compound	symmetry	theory	remark	mean atomic volume [Å³/atom]	expt.
InPd2SbBi	C2/m, #12	PET-OMat-S (machine-learned potential)	-	23.3	-
SnBa5S6	C2/m, #12	HSE06	-	31.6	-
La2GeI2	P-3m1	rVV10	-	38.1	volume = 37.29 Å³/atom (diffraction)
Mg3La4Ge	P4/mmm	r²SCAN	-	30.1	-
Al3Ti6C2N	P6322, #182	PBEsol	-	13.4	-
CdZnPtPd3	I4/mmm, #139	HSE06	-	15.4	-
CuZr8	I4/mmm, #139	PET-MAD-S 1.6 (machine-learned potential)	doubtful: it relaxed to a cell whose proportions differ from the given one's by over 8%	21.7	-
Ga5Co2Ba	Immm, #71	PBEsol	-	17.9	-
orthorhombic BeSiN2	Pna21	PET-OMat-S (machine-learned potential)	-	8.5	volume = 8.36 Å³/atom (diffraction)
In2Pd	I4/mcm, #140	r2SCAN+D3(BJ)	-	20.1	-
CuAg5ZnO8	Immm	PBEsol	-	14.7	-
SrAl2Te4	P4/nbm	PBEsol	-	31.8	-
Zn6Te5Se	I222, #23	PBEsol	-	24.1	-
durangite (AlNaAsO4F)	-	HSE06	-	11.2	volume = 10.93 Å³/atom (diffraction)
Ga3PdAgRhY3	P-6, #174	optPBE-vdW	-	20.3	-
Nb5Pt	P-1	HSE03	-	17.3	-
RhNiCu2	I-4m2	PET-OMat-S (machine-learned potential)	-	12.2	-
In3Te4	C2/m	r2SCAN+D3(BJ)	-	31.1	-
Ti3N	R-3c, #167	PET-MAD-S 1.6 (machine-learned potential)	-	13.8	-
Sn2Pb3S3Se2	I4mm, #107	HSE06	-	27.3	-
Na5HCl4	C2/m, #12	r²SCAN	-	20.6	-
Zr3HfS6	C2/m, #12	SevenNet-l3i5 (machine-learned potential)	-	20.4	-
YCsTe2	Cmcm, #63	r²SCAN	-	39.8	-
InLaCa2SeS3	Pm, #6	r²SCAN	-	26.3	-
TiWCoNi	Pmmm	r²SCAN	-	12.9	-
RuY2Ca	P4/mmm, #123	r2SCAN+rVV10	-	28.2	-
ZrHfH4S4	C2/m, #12	PET-OMAD-S+D3(BJ) (machine-learned potential)	-	16.8	-
AlNi6Ti5	Immm, #71	PBEsol	-	12.8	-
Al4Cu2Ag	R-3m, #166	r²SCAN	-	14.8	-
CoNbC2	P4/mmm, #123	MS-B86bl	-	10.0	-
GaIn2Sr4	R-3m, #166	PET-MAD-S 1.6 (machine-learned potential)	-	36.7	-
Pt4NiPd4	I4/mmm, #139	HSE06	doubtful	14.8	-